Computed values

compound & symmetry & case & experimental value & functional & average volume per atom [Å³ per atom] \\
\hline
ordered Ta$_{2}$Se$_{0.5}$S$_{0.5}$ & #99 & - & - & optB88-vdW & 18.4 \\
ordered InAs$_{0.75}$P$_{0.25}$ & #215 & - & - & r²SCAN+rVV10 & 27.4 \\
LaGd$_{7}$Nb$_{8}$O$_{32}$ & #5 & - & - & DFT (r2SCAN) & 12.8 \\
Ac$_{2}$InTe & #63 & - & - & r²SCAN+rVV10 & 36.9 \\
Sr3Ga3N5 & P-1 & - & - & DFT (r2SCAN) & 15.3 \\
HfTi$_{2}$Ge & #63 & - & - & DFT (r2SCAN) & 17.7 \\
half-Heusler lithium zinc arsenide & #216 & - & - & hybrid DFT (HSE06) & 17.4 \\
RhBe$_{16}$Sn$_{15}$As$_{32}$ & #3 & - & - & DFT (r2SCAN) & 22.0 \\
Ba$_{4}$Nb$_{14}$O$_{23}$ & #65 & - & volume = 13.10 Å³/atom (diffraction) & DFT (r2SCAN) & 13.2 \\
Y$_{24}$Cu$_{7}$CrO$_{48}$ & #2 & - & - & r²SCANh & 12.8 \\
Be$_{35}$FeSe$_{36}$ & #1 & - & - & DFT (r2SCAN) & 18.4 \\
BaS3 & P-421m & - & BaS3 (P21212): volume = 24.16 Å³/atom (diffraction) & r²SCAN+rVV10 & 24.6 \\
CuIn$_{3}$Sb$_{2}$Te$_{2}$ & #42 & - & - & HSE06+D3 & 31.3 \\
BaTbAgS$_{3}$ & #12 & - & - & DFT (r2SCAN) & 24.9 \\
wurtzite-stannite Ag$_{2}$HgSnS$_{4}$ & - & - & - & HSE06+D3 & 23.8 \\
Cs2Co3S4 & Ibam & - & volume = 24.73 Å³/atom (diffraction) & DFT (r2SCAN) & 24.6 \\
ZrNb2N4 & Cmcm & - & - & DFT (r2SCAN) & 11.2 \\
Ta$_{3}$MnPt$_{12}$ & #229 & - & - & DFT (r2SCAN) & 15.5 \\
NaAg15Cd8Si8S32 & P1 & - & - & r²SCANh & 22.4 \\
Nb$_{16}$N & #123 & spin-paired calculation & - & DFT (r2SCAN) & 17.4 \\
BaThN2 & P63/mmc & - & - & r²SCAN+rVV10 & 19.4 \\
SnSb$_{2}$Te$_{4}$ & #166 & - & volume = 31.94 Å³/atom (diffraction) & vdW-DF3-opt2 & 32.4 \\
CaNd$_{3}$Pt$_{8}$ & #160 & - & - & DFT (r2SCAN) & 19.2 \\
Ge2Te3 & P-31m & - & - & r²SCAN+rVV10 & 33.6 \\